With DFT (LDA), we obtain for a 2D sheet of bulk Janus 3R-MoSSe (1-layer slab) (remark: doubtful) a VBM depth below vacuum of 5.52 eV.

In the lab, Ru (P63/mmc) shows a volume of 13.57 Å³/atom (diffraction). With DFT-PBE, we obtain for Ru (Fm-3m) a volume of 13.9 Å^3/atom.

With DFT-PBEsol, we obtain for a neutral sulfur antisite on the tungsten site in a sheet of tungsten(IV) sulfide (WS₂) (cell size N_atoms = 36) a VBM depth below vacuum of 5.30 eV.

With r²SCAN+rVV10, we obtain for SnGe₃SSe₃ (No. 160) a hole effective mass mh* harmonically averaged over directions of 0.195 m_0.